compound & space group & system & method & remark & result & lab value \\
\hline
Th2O2TeS & P4mm & NM calculation & DFT-r2SCAN & - & ΔH_f -3.09 eV/atom & - \\
Na2ThAs2 & P-3m1 & - & DFT-r2SCAN & - & density ρ 5.39 g/cm³; formation energy ΔE_cp relative to the most competing phases -34 meV atom⁻¹; energy of cohesion 3.82 eV/atom & - \\
Ca2SmNi2(001) slab & C2/m & - & RPBE & - & E_ads(N) from RPBE -0.97 eV & - \\
Hf2Pb2B & P-3m1 & - & DFT-r2SCAN & - & V/N 23.0 Å³/atom & - \\
Ge2TeSeS2(001) slab & P1 & different surface termination & r2SCAN+rVV10 & - & surface energy 0.52 J/m^2 & - \\
TiTa2B6 & P6/mmm & - & DFT-r2SCAN & - & magnetic moment 0.00 μ_B/atom & - \\
K3W2Co4As6 & I4/mmm & - & PBEsol, harmonic & - & lowest non-acoustic phonon frequency at Γ using the PBEsol functional (negative values denote imaginary modes) 27 cm^-1; highest Γ-point phonon frequency without LO-TO splitting (PBEsol) 320 cm^-1; PBEsol-calculated frequency of the lowest-lying cell-doubling phonon (negative for an unstable mode) 14 cm^-1; most negative imaginary-mode wavenumber calculated with the PBEsol functional (0 if none) 0 cm^-1; maximum lattice vibrational frequency at the PBEsol level 324 cm^-1; PBEsol mean phonon frequency ⟨ω⟩ 179 cm^-1 & - \\
750 °C-grown Ge with 10^20.45/cm³ Ga doping and 10^20/cm³ Sn co-doping & - & - & r2SCAN & an upper limit & common logarithm of the compensating charge per cubic centimetre 12 & - \\
RhSn & Pnma & - & DFT-PBEsol & - & ΔH_f -0.48 eV/atom & - \\
Ni6InSb & P4/mmm & - & DFT-r2SCAN & the magnetic order is undecided & magnetic moment 0.07 μ_B/atom & - \\
Sc2NF3 & Pn-3m & - & DFT-r2SCAN & - & ΔH_f -3.21 eV/atom & - \\
SrAlSiH & P3m1 & - & DFT-HSE06 & - & calculated VBM–CBM gap 1.12 eV & optical gap = 0.63 eV (at an unstated temperature, by optical absorption) \\
Pb2SiO5 & C2/c & (100) surface & r2SCAN+rVV10 & - & surface energy 0.63 J/m^2 & - \\
Ge2SeS & P21/m & - & r2SCAN+rVV10 & - & ΔH_f -0.24 eV/atom & - \\
elpasolite Cs2LiLuCl6 & - & - & r2SCAN+rVV10 & - & ΔH_f -2.52 eV/atom & - \\
GaP-based alloy (GaAs fraction: 10%, dopant: Be, doping level: 10^19.1/cm³, growth temp.: 1000 °C, anion share: 0.45) & - & - & HSE (33% exact exchange) defect energies in mass action & - & chemical-potential supersaturation -0.226 eV & - \\